DFT-PBEsol predicts that orthorhombic TiHfO4 in Cmmm, #65 (on the lattice of SnHfO4) (remark: without LO-TO splitting) has a maximum zone-center phonon frequency (no LO-TO splitting) of 707 cm-1.
DFT-PBE gives monoclinic Ga2Al2PAs3 in Cm, #8 (-1% uniaxial strain along [100]) a hole effective mass (harmonic mean over directions) of 0.207 m_0.
DFT (LDA) gives Sc2Ge2Se5 in P-3m1 a mean atomic volume of 22.1 A^3/atom.
DFT-PBEsol gives rhombohedral Mg2TiSiO6 in R3, #146 (+2.4% uniaxial strain along [11-20], other dimensions held) an energy difference ΔE with respect to the unstrained lattice of 5.969 meV per atom and a uniaxial tensile stress (negative in compression) of 8.914 GPa.
optB88-vdW predicts that cubic BaCaTi2O6 in Fm-3m, #225 (+0.75% biaxial strain in the (111) plane) (remark: doubtful: the result may have an error that comes from the set-up or the analysis) has a hole effective mass (harmonic mean over directions) of 1.178 m_0.
DFT-PBEsol predicts that trigonal CoNiSbI in P3m1, #156 has a calculated VBM–CBM gap of 0.00 eV.
DFT-r2SCAN gives monoclinic Ta2Nb3As5 in C2/m, #12 a shortest Ta nearest-neighbour distance of 2.569 Å and a distance from tantalum to the furthest atom in its first coordination sphere of 2.955 Å.
DFT-PBE predicts that NbMoRuCo in Pmmm has a density of states N(E) averaged over approximately EF ± 0.2 eV of 1.067 states/eV per atom and an average band velocity magnitude at EF of 4.493 10⁵ m/s.
GFN1-xTB (tight binding) predicts that Al4P3As in Cm (-3.6% uniaxial strain along [010]) has an energy difference ΔE with respect to the unstrained lattice of 9.180 meV per atom and a uniaxial tensile stress (negative in compression) of -3.917 GPa.
CHGNet 0.3.0+D3(BJ) (machine-learned potential) gives a nanosheet of Mo3Se5S (+1.5% biaxial strain in its plane) an energy difference ΔE with respect to the unstrained lattice of 6.107 meV per atom and a mean in-plane stress (σxx + σyy)/2 (negative in compression) of 2.182 N/m.
PET-OMat-S (machine-learned potential) gives CsInCl3 in P63/mmc a mean atomic volume of 35.0 A^3/atom.
DFT-PBEsol gives orthorhombic NbWO4 in Cmmm, #65 (+6.75% shear strain between [001] and [100]) an energy difference ΔE with respect to the unstrained lattice of 21.72 meV per atom and a shearing stress (τ) of 9.022 GPa.
In the lab, WP (MnP-type orthorhombic, Pnma) shows a = 5.722, b = 3.243, c = 6.211 Å (300 K, Pnma setting, powder X-ray diffraction, on the paper's own axes). In the lab, unstrained WP (MnP type, Pnma) shows a density of 12.06 g/cm³ (direct density measurement). DFT-PBE predicts that MnP-type WP in Pnma, #62 (+0.5% uniaxial strain along [100]) has a lattice parameter a of 5.783 Å, a b-axis lattice constant of 3.266 Å, a cell parameter along the c axis of 6.239 Å, a ρ of 12.11 g/cc, a mean nearest-neighbor separation of 2.477 Å and a shortest W nearest-neighbour distance of 2.477 Å.
DFT-PBE predicts that orthorhombic WMoN2 in Imm2, #44 (+1.2% uniaxial strain along [010]) has a lattice parameter a of 2.863 Å, a b-axis lattice constant of 5.827 Å, a cell parameter along the c axis of 14.89 Å, a ρ of 12.35 g/cc, a mean nearest-neighbor separation of 2.185 Å and a shortest N nearest-neighbour distance of 2.169 Å.
PET-OMAD-S (machine-learned potential) gives Na4HgTl3 in P-4m2 a Hill shear modulus of 8.43 GPa, an isotropic Young's modulus in the Voigt–Reuss–Hill (VRH) scheme of 22.42 GPa, an elastic stiffness c11 of 41.13 GPa, an elastic stiffness c12 of 4.03 GPa, an elastic stiffness c13 of 20.61 GPa and an elastic stiffness c33 of 24.49 GPa.
DFT-PBEsol gives Sc4Al3N7 in Immm (+1.2% biaxial strain in the (001) plane) a hole effective mass (harmonic mean over directions) of 0.461 m_0, an energy difference ΔE with respect to the unstrained lattice of 4.467 meV per atom and a half-trace of the in-plane stress tensor (compression negative) of 6.042 GPa.
Measurements on Zr2N2S (P63/mmc) find an optical gap of 2.9 eV (film, nanostructure, 99 nm, ellipsometry). DFT (LDA) predicts that β-Zr2N2S has a calculated VBM–CBM gap of 0.52 eV.
TPSS predicts that orthorhombic Ba3SnTi2O9 in Amm2, #38 has an electron band mass of 1.07 m_0.
DFT-PBEsol gives orthorhombic Ge2ZrHfO6 in Pmm2, #25 a calculated VBM–CBM gap of 1.39 eV.
HSE06@PBE gives rhombohedral SnSSe in R3m, #160 a calculated Eg^dir of 1.361 eV.
B3LYP predicts that GeSiO4 in P21212 has a calculated Eg^dir of 5.049 eV.
HSE06@PBE predicts that a nanosheet of As4S3Se3 (-1% biaxial strain in its plane) has a calculated VBM–CBM gap of 1.56 eV.
DFT-PBE gives monoclinic PbSn3O4 in Cm, #8 (at 0.5 GPa) a calculated VBM–CBM gap of 1.30 eV.
DFT (LDA) predicts that orthorhombic Mn2Fe3Ni7 in Fmmm, #69 (-0.5% biaxial strain in the (001) plane) has a calculated VBM–CBM gap of 0.00 eV.
DFT-PBE predicts that rhombohedral La2FeBiO6 in R-3, #148 (remark: not the ground state) has an elastic stiffness c44 of 25.70 GPa, a highest spin magnetic moment among all atomic sites of 3.772 Bohr magnetons, a polycrystalline Poisson's ratio ν (Hill average) of 0.331, a longitudinal acoustic velocity (polycrystalline average) of 4.671 km/s, a speed of sound (shear waves, polycrystal) of 2.346 km/s and a θD from the mean sound velocity of 318.1 K.
When unstrained Mg2Ge (antifluorite, Fm-3m) is measured, the smallest direct gap is 1.64 eV (E0 transition at k = 0, tentative assignment, electroreflectance). LAK gives antifluorite Mg2Ge (on the lattice of Mg2Si) a calculated Eg^dir of 2.276 eV.
In experiments on NaCl (Fm-3m), the band gap is 8.8 eV (cubic). DFT-HSE06 predicts that rock-salt NaCl has a calculated Eg^dir of 6.566 eV.
DFT-PBE predicts that tetragonal NaCsTe in P4/nmm, #129 (remark: doubtful) has a lowest optical-branch frequency at the BZ center (negative for an imaginary mode) of -71.38 cm-1.
DFT-PBE predicts that CsRbZrBr3I3 in C2 has a hole effective mass (harmonic mean over directions) of 0.971 m_0.
PBE+D3(BJ) predicts that rhombohedral PbMnI4 in R-3m, #166 (on the lattice of PbCdI4) has a magnetization M of 0.83 Bohr magnetons per atom.
MACE-MPA-0+D3(BJ) (machine-learned potential) predicts that CdZn2Se3 in P3m1 (P3m1 order with 17% unlike pairs) has a mean atomic volume of 24.7 A^3/atom.
Measurements on LaAlO3 (Pm-3m) find a volume of 11.08 Å³/atom (diffraction). DFT-PBEsol predicts that trigonal LaAlO3 in P3m1, #156 has a mean atomic volume of 12.5 A^3/atom.